At the DFT-r2SCAN level, D023 hafnium trialuminide (remark: doubtful) shows a density of states within about 0.4 eV of the Fermi level of 0.233 states/eV per atom.

According to DFT-PBE, tetragonal NaAg₂CuI₄ (No. 111) has an energy of formation of -0.6 eV per atom.

According to DFT (LDA), the (010) monoclinic manganese(II) pyrovanadate surface (No. 12) (12.8 Å film) has a surface energy of 0.9 J/m².

According to DFT-HSE06, tetragonal ordered CsCl₀.₅Br₀.₅ (No. 123) (under +1.2% of biaxial strain in the (001) plane) has a calculated widest gap near the Fermi level of 6.022 eV and a calculated gap between filled and empty levels of 6.022 eV.

According to PBE+D3(BJ), a two-dimensional structure of tetradymite-type Sb₂SeTe₂ (1 layer) has an electron affinity of 4.2 eV.

According to PBEsol+D3(BJ), a Cd_Te× center (next to 1 Cd and 3 Zn) in trigonal CdZn₂Te₃ (No. 156) (24-atom cell) has a calculated widest gap near the Fermi level of 0.483 eV and a calculated gap between filled and empty levels of 0.102 eV.

According to CHGNet 0.3.0 (machine-learned potential), the (001) α-PbO2-type tin(IV) oxide surface (7.9 Å film) has a surface energy of 1.0 J/m².

According to PET-OMAD-S (machine-learned potential), fluorite-type nickel disilicide has a volume of 13 Å³ per atom. As measured, it has a volume of 13.17 Å³/atom (diffraction).

According to DFT-HSE06, a two-dimensional structure of α-mercury diiodide (No. 137) (3 layers) has an electron affinity of 4.3 eV.

At the MACE-MPA-0 (machine-learned potential) level, monoclinic Si₂GeN₄ (No. 11) shows a volume of 11 Å³ per atom.

According to DFT-PBE, a Cl_Te center in rhombohedral SnPbSTe (No. 160) (14.3% Cl) has a lattice constant a of 4.396 Å, a lattice constant c of 21.67 Å, a mean distance from the doped site to its 6 nearest neighbours of 3.272 Å and a change in volume per atom of 0.527 %.

According to DFT-PBE, an Ag_Pb center in clausthalite (lead monoselenide) (12.5% Ag) has a calculated widest gap near the Fermi level of 0.237 eV and a calculated gap between filled and empty levels of 0.000 eV. Measurements on undoped PbSe (halite, Fm-3m) find a band gap of 0.27 eV.

At the DFT-r2SCAN level, monoclinic Ta₃WGe₄Si₄ (No. 8) shows an energy of formation of -0.2 eV per atom.

According to DFT-r2SCAN, the (110) cubic NiSiAs surface (No. 216) (3.9 Å film) has a work function of 4.9 eV.

According to PET-OMat-S (machine-learned potential), Fe3Pt2Pd3Ni4 (P2/m) has a bulk modulus of 151 GPa.

At the DFT (LDA) level, Pd2PtCo3O6 (C2/m) shows a lattice constant a of 14.18 Å, a lattice constant b of 2.779 Å, a lattice constant c of 6.662 Å, a density of 9.625 g/cm³, a mean distance to the nearest neighbour of 1.890 Å and a β of the conventional cell of 116.5 °.

At the RPBE level, a neutral Ge-on-Sn antisite (site 2 of 2) in SnSi2Ge3 (P1) (24-atom cell, from the pure elements) (remark: doubtful: it includes the strain energy of another functional's geometry) shows a defect formation energy of -0.5 eV.

According to rVV10, trigonal ordered Ta₀.₂₅Nb₀.₇₅S₂ (No. 164) has a density of states within about 0.4 eV of the Fermi level of 0.544 states/eV per atom, a shear modulus (Hill average) of 29.62 GPa, a Young's modulus (Hill average) of 73.29 GPa, an elastic constant C11 of 147.3 GPa, an elastic constant C12 of 33.44 GPa and an elastic constant C13 of 14.83 GPa.

At the HSE06@PBE level, a two-dimensional structure of orthorhombic ordered W₀.₅Mo₀.₅O₃ (No. 26) (3 layers) (remark: doubtful) shows an ionization potential of 9.9 eV.

At the BLYP level, the (001) tetragonal tantalum disilicide surface (No. 139) (4.1 Å film) (remark: doubtful: it includes the strain energy of another functional's geometry) shows a surface energy of 1.3 J/m².

According to DFT-r2SCAN, the (11-20) surface of RuIr (R-3m) (8.1 Å film) has a work function of 4.5 eV.

According to DFT-PBEsol, the (010) orthorhombic FeCoNi surface (No. 44) (3.5 Å film) has a work function of 4.8 eV.

At the HSE06@PBE level, rhombohedral Bi₂SeTe₂ (No. 160) shows a calculated smallest direct gap of 0.756 eV. When Bi2SeTe2 (kawazulite, rhombohedral tetradymite-type, R-3m) is measured, the band gap is 0.3 eV (single crystal, 295 K, infrared reflectance with Kramers-Kronig analysis).

At the DFT-PBEsol level, sulvanite-type copper tantalum selenide shows a static permittivity of 8.

According to BLYP, a Si_Sn× center in trigonal SnSi₅C₆ (No. 156) (48-atom cell, from the pure elements) (remark: doubtful: it includes the strain energy of another functional's geometry) has a defect formation energy of -4.1 eV.

According to DFT (LDA), a (111) slab of metallic silver (about 9 Å thick, with Fe for the outermost Ag) has a calculated band gap of 0.0 eV.

At the DFT-PBEsol level, the (010) orthorhombic Si₂As₂O surface (No. 36) (9.5 Å film) shows a mean distance to the nearest neighbour of 1.937 Å, a distance between the film's outermost nuclei of 6.033 Å and a shortest distance between two atoms of 1.663 Å.

At the rVV10 level, the (010) orthorhombic Mg₂CdO₃ surface (No. 71) (4.4 Å film) shows an ionization potential of 5.2 eV.

According to DFT-PBE, the (101̄0) L1₁-ordered PtCu surface (6.3 Å film) has a mean distance to the nearest neighbour of 2.588 Å, a distance between the film's outermost nuclei of 5.263 Å and a shortest distance between two atoms of 2.541 Å.

At the DFT-PBEsol level, orthorhombic InGaAlSb₃ (No. 44) shows a volume of 31 Å³ per atom.

According to DFT-PBE, the (112̄0) hexagonal quicksilver surface (No. 191) (14.0 Å film) has a work function of 4.1 eV. In experiments on Hg (solid, R-3m), the work function is 4.43 eV (polycrystal, 173 K).

According to DFT-r2SCAN, the (110) facet of thortveitite (scandium pyrosilicate) (No. 12) (5.1 Å film) (remark: doubtful: it includes the strain energy of another functional's geometry) has a surface energy of 1.1 J/m².